First-principles data

| Formula | Symmetry | System | Method | Remark | Electron work function [eV] | lab value |
|---|---|---|---|---|---|---|
| TaN (tantalum mononitride) | P-62m | (10-10) surface plane, 12.1 Å film | PBE | - | 4.39 | TaN (phase not stated): work function = 4.3 eV (film, approximate, gate metal) |
| TiVSi2(100) surface | Immm | 5.1 Å film | r2SCAN | - | 4.10 | - |
| Ti2PtNiSi2 | P21/m | (010) surface, 3.7 Å film | PBEsol | - | 4.56 | - |
| AuAg2(0001) surface | P-3m1 | 7.2 Å film | revPBE | - | 4.39 | - |
| Ni2PClBr2 | Pmm2 | 2D form, 1 layer | LDA | doubtful | 5.72 | - |
| La2SbBi(11-20) surface | R-3m | 9.2 Å film | PBE | doubtful | 3.40 | - |
| rock salt zirconium mononitride(001) surface | - | 11.4 Å film | LDA | - | 2.70 | ZrN (Fm-3m): work function = 3.9 eV |
| ZrSnS2Se2 | - | 2D form | PBE | doubtful | 6.15 | - |
| HfN (hafnium mononitride) | P6_3/mmc | (10-10) surface plane, 5.5 Å film | PBE | - | 3.89 | HfN (Fm-3m): work function = 3.7 eV |
| TiWAl4(010) surface | Amm2 | 3.8 Å film | PBEsol | - | 4.36 | - |
| InAuNiSn | P3m1 | (11-20) surface, 6.2 Å film | r2SCAN | - | 4.53 | - |
| 1T-tantalum(IV) sulfide | - | 2D form, 1 layer | r2SCAN | - | 5.12 | TaS2 (P-3m1): work function = 5.2 eV |
| RuZr | - | (110) film, about 11 Å thick, with Mo for the outermost Ru | PBEsol | - | 4.50 | - |
| TaGeC2 | P63mc | (10-10) surface, 11.3 Å film | LDA | - | 4.99 | - |
| Hf4C3N(11-20) surface | R-3m | 8.2 Å film | PBE | - | 3.53 | - |
| alpha-iron(001) surface | - | 4.2 Å film | PBEsol | - | 3.93 | work function = 4.67 eV ((001) face) |